DFT results

At the HSE06@PBE level, the (001) surface of wolframite-type MgWO4 (space group P2/c) (4.9 Å film) shows a calculated band gap of 6.32 eV. As measured, bulk MgWO4 (wolframite, P2/c) has a band gap of 4.06 eV (direct, optical absorption).
At the PBE level, a GaInPAs(010) slab (space group Cm, no. 8) (4.1 Å slab) shows a calculated band gap of 1.73 eV.
At the PBE+D3(BJ) level, LuSbO3 (space group R-3) shows a calculated band gap of 2.88 eV.
According to rev-vdW-DF2, a sheet of Mo₃WO₁₂ (space group Cm, no. 8) (thickness 1 layer) has a calculated band gap of 1.12 eV.
According to HSEsol, a Sn₂W(0001) slab (space group P6₂22, no. 180) (5.0 Å slab) has a calculated band gap of 0.00 eV.
According to LDA, a PtSrAs(11-20) slab (space group P6₃/mmc, no. 194) (8.6 Å slab) has a calculated band gap of 0.00 eV. In experiments on bulk PtSrAs (P63/mmc), the band gap is 0 eV (a metal, no gap).
At the vdW-DF-cx level, W₃Ti (space group Fm-3m, no. 225) shows a calculated band gap of 0.00 eV.
At the PBEsol level, Al₂GaP₂As (space group P3m1, no. 156) shows a calculated band gap of 1.26 eV.
At the PBE0@PBE level, the (001) surface of YNbO4 (space group P2/c) (13.1 Å film) shows a calculated band gap of 6.14 eV. When bulk YNbO4 (monoclinic fergusonite, C2/c) is measured, the band gap is 4.56 eV (powder, 300 K, diffuse reflectance).
At the LDA level, a Ru₂Mg₃(001) slab (space group P4₁32, no. 213) (5.2 Å slab) shows a calculated band gap of 0.00 eV.
According to PBE+SOC, a PtLi₂(11-20) slab (space group P6/mmm, no. 191) (6.3 Å slab) has a calculated band gap of 0.00 eV.
At the PBE0 level, In₃ScN₄ (space group Pm-3m, no. 221) shows a calculated band gap of 1.64 eV.
According to PBE, a Ta₂O₅(010) slab (space group Cmmm, no. 65) (19.7 Å slab) has a calculated band gap of 0.97 eV. In experiments on bulk Ta2O5 (phase not stated), the band gap is 3.85 eV (crystalline).
At the HSE06 level, a NaCl-type NaBr(110) slab (8.4 Å slab) shows a calculated band gap of 4.88 eV. As measured, bulk NaBr (rock-salt, Fm-3m) has a band gap of 7.5 eV (approximate).
According to PBE+D3(BJ), PtHfS₂Te₂ (space group Pm, no. 6) has a calculated band gap of 0.00 eV.
According to LDA, HSnPO₃ (space group Cc, no. 9) has a calculated band gap of 3.35 eV.
According to HSE06@PBE, a sheet of Pb₄Se₃S has a calculated band gap of 1.69 eV.
At the PBE level, Ti2ZrVO8 (space group C222) shows a calculated band gap of 0.00 eV.
According to HSE06, Ge₆Se₇S₅ (space group P1, no. 1) has a calculated band gap of 2.74 eV.
According to HSE06@PBE, a sheet of PtZrSn₂S₄Se₄ has a calculated band gap of 1.07 eV.
At the PBEsol level, a sheet of PbO shows a calculated band gap of 2.45 eV.
According to LDA, a Ta₂C(001) slab (space group Fd-3m, no. 227) (8.8 Å slab) has a calculated band gap of 0.00 eV. Experimentally, bulk Ta2C (hexagonal) has a band gap of 0 eV (metallic, no gap).
At the HSEsol level, a sheet of PbSO3 shows a calculated band gap of 4.94 eV.
At the PBEsol level, beta-Si₃N₄ shows a calculated band gap of 4.17 eV. Experiment gives Si3N4 (amorphous) a band gap of 5.0 eV (298 K).
According to r2SCAN, a hcp Pd(0001) slab (space group P6₃/mmc, no. 194) (6.8 Å slab) has a calculated band gap of 0.00 eV. In the lab, bulk Pd (phase not stated) shows a band gap of 0 eV (a metal, no gap).
According to HSE06, a sheet of GeSb₂Se₂Te₂ (space group R3m, no. 160) (thickness 1 layer) has a calculated band gap of 0.31 eV.
At the PW91 level, a sheet of GeBi₂Te₄ (space group R3m, no. 160) (thickness 1 layer) shows a calculated band gap of 0.35 eV. In experiments on bulk GeBi2Te4 (trigonal, R-3m), the band gap is 0.19 eV.
At the HSE06 level, a K₂ClBr(11-20) slab (space group R-3m, no. 166) (9.2 Å slab) shows a calculated band gap of 5.11 eV.
According to HSE03, GeSb2SeTe3 (space group R3m) (remark: doubtful: the step to a band edge, which was taken from another method's bands, may not hold here) has a calculated band gap of 0.19 eV.
At the HSE06 level, the (100) surface of In3GaTe2Se2 (space group C2) (12.2 Å film) (remark: doubtful: the cells may differ in a second way, such as a distortion that only some of them made, so their differences needn't come from the stated change) shows a calculated band gap of 0.97 eV.
According to r2SCAN+SOC, a (110) film of AgSe (thickness: approx. 10 Å) has a calculated band gap of 0.00 eV.
At the LDA level, AlBN₂ (space group Pmc2₁, no. 26) shows a calculated band gap of 4.02 eV.